Simulation summary

Within DFT (r2SCAN), the neutral Nb_Sc defect in ScNbPd6 (space group P4/mmm) (32-atom host supercell) is found to have a near-Fermi-level density of states (DOS, window half-width ≈ 0.4 eV) of 0.712 states/eV per atom. Within DFT-LDA, the neutral V_O defect in K2FeO6I (space group Fm-3m) (40-atom host supercell) (remark: not the ground state; doubtful: the moment doesn't fit the electron count, so bands are partly filled on this k-mesh) is found to have a net μ_spin per cell of 19.82 μ_B and a largest local spin magnetic moment μ_spin of 3.994 μ_B. The Hf_La defect in LaIrH6 (space group R-3m) (1-in-4 replacement) was studied in vdW-DF (remark: doubtful: the moment doesn't fit the electron count, so bands are partly filled on this k-mesh), where its net μ_spin per cell equals 0.656 μ_B and its largest local spin magnetic moment μ_spin equals 0.311 μ_B. Within hybrid DFT (HSE06), the (100) surface of tetragonal BaO2 (space group I4/mmm) (9.4 Å film) is found to have an E_vac − E_CBM of 1.35 eV. Within DFT (r2SCAN), Pt4Ni (space group I4/m) is found to have a formation energy from the elements of -0.05 eV/atom. Within PET-OMat-S (machine-learned potential), PtTeSeS3 (space group P1) (remark: doubtful: it includes the strain energy of another functional's geometry) is found to have a formation energy referenced to the C2/m phases of PtTeSe4 and PtTeS4 of 3.712 meV atom⁻¹. Within DFT (PBEsol), the Cd_Sn defect (5-fold site) in Ba2Ag4InSn3 (space group C222) (1-in-9 replacement) is found to have a near-Fermi-level density of states (DOS, window half-width ≈ 0.4 eV) of 0.490 states/eV per atom. Within hybrid DFT (HSE06), a two-dimensional crystal of nickel phosphorus triselenide (space group C2/m) (1L) (remark: not the ground state; doubtful: it includes the strain energy of another functional's geometry) is found to have a formation energy from the elements of -0.43 eV/atom. Ag4CuPd5 (space group Amm2) was studied in DFT (r2SCAN), where its calculated density equals 10.98 g/cc, its ⟨dNN⟩ equals 2.747 Å, its a-axis lattice constant equals 3.946 Å, its lattice constant b equals 3.941 Å, its lattice constant c equals 19.98 Å and its average bond length from Cu to its 12 closest atoms equals 2.763 Å. Within DFT (r2SCAN), Nb3WMo4 (space group P4/mmm) is found to have an a-axis lattice constant of 3.201 Å and a lattice constant c of 12.83 Å. a Pt5NiGe3(010) slab (space group Amm2) (5.8 Å thick film) was studied in r2SCAN+rVV10, where its specific surface energy equals 1.63 J/m2. Within OFR2, the B_C defect (site 2 of 2) in ordered Hf0.5Ti1.5NbC3 (space group C2/m) (1-in-18 replacement) is found to have a near-Fermi-level density of states (DOS, window half-width ≈ 0.4 eV) of 0.267 states/eV per atom. an AuSnSbTe3(010) slab (space group P21/m) (4.3 Å thick film) was studied in hybrid DFT (HSE06), where its computed direct band gap equals 1.275 eV. a Ti5Ru4Al(110) slab (space group P4/mmm) (8.7 Å thick film) was studied in DFT (PBEsol), where its WF equals 4.61 eV. Within DFT-LDA, Hf5MnRh4 (space group P4/mmm) (remark: doubtful) is found to have a near-Fermi-level density of states (DOS, window half-width ≈ 0.2 eV) of 0.764 states/eV per atom. The neutral W_Nb defect in TaNb2W4Mo (space group Pmmm) (relative to the pure elements, supercell of 32 atoms) was studied in DFT (r2SCAN), where its E_f equals -0.03 eV. Within SOGGA, a MnGaAl2(100) slab (space group I4/mmm) (7.5 Å thick film) is found to have a magnetic moment of 0.58 μ_B/atom. Within HISS, the neutral v_Ru defect in V7Ru (space group Im-3m) (32-atom host supercell) is found to have a near-Fermi-level density of states (DOS, window half-width ≈ 0.4 eV) of 0.856 states/eV per atom. Within HISS, Ba2ThS6 (space group P42/nmc) is found to have a computed direct band gap of 2.889 eV. In experiments on it, the band gap is 2.46 eV (optical measurement). The (010) surface of Ag3GaAl2 (space group Pmmn) (17.5 Å film) was studied in r2SCAN-L, where its WF equals 4.01 eV. Within r2SCAN+rVV10, vanadium at the Cr position (site 3 of 3) in MoCr7 (space group R-3m) (1-in-28 replacement) (remark: doubtful: it includes the strain energy of another functional's geometry) is found to have a substitution energy E_sub of -0.68 eV. Within DFT (PBEsol), TlCrVI6 (space group P312) (remark: without LO-TO splitting) is found to have a top zone-centre optical mode of 221 1/cm. Within DFT (r2SCAN), a neutral In-on-Bi antisite in In2BiSbTe4 (space group P2/m) (32-atom cell) is found to have an average outward relaxation of the first-neighbor shell around the defect of 0.010 Å and a maximum atomic displacement in the host lattice of 0.059 Å. a Ta4WCr(110) slab (space group P4/mmm) (6.7 Å thick film) was studied in hybrid DFT (HSE06), where its near-Fermi-level density of states (DOS, window half-width ≈ 0.2 eV) equals 0.787 states/eV per atom.